First-principles data

Within SevenNet-l3i5 (machine-learned potential), Hf4Al2CN (space group P-3m1, no. 164) is found to have an incompressibility of 141 GPa.

Within PET-MAD-S 1.6 (machine-learned potential), SnGe5N8 (space group I-4, no. 82) is found to have an incompressibility of 187 GPa.

Within LDA, SrScGeH (space group P-6m2) is found to have an incompressibility of 59 GPa.

Within PET-OMat-S (machine-learned potential), HfZrN2 (space group P-6m2, no. 187) is found to have an incompressibility of 237 GPa.

SnS (tin monosulfide) (space group Fm-3m, no. 225) (on the lattice of PbS) was studied in AM05, where its incompressibility equals 41 GPa. In the lab, SnS (Pnma) shows a bulk modulus of 36.6 GPa (synchrotron powder XRD under pressure).

HfNbGe2O8 (space group I-4m2, no. 119) was studied in MACE-MPA-0 (machine-learned potential), where its incompressibility equals 199 GPa.

Within GGA-PBEsol, MgCdHgS3 (space group P3m1) is found to have an incompressibility of 60 GPa.

beta-silicon carbide was studied in SevenNet-0 (machine-learned potential), where its incompressibility equals 206 GPa. As measured, it has a bulk modulus of 220 GPa (β).

Within r²SCAN+rVV10, PbSnO3 (space group Cmcm) (on the lattice of PbGeO3) is found to have an incompressibility of 244 GPa.

Pb2SSe (space group C2/m, no. 12) was studied in PET-OMat-S (machine-learned potential), where its incompressibility equals 49 GPa.

Within MACE-MPA-0 (machine-learned potential), Sn2GeSiO8 (space group Cmm2, no. 35) is found to have an incompressibility of 200 GPa.

Within GGA-PBEsol, Li6BiAs (space group P4/mmm) is found to have an incompressibility of 35 GPa.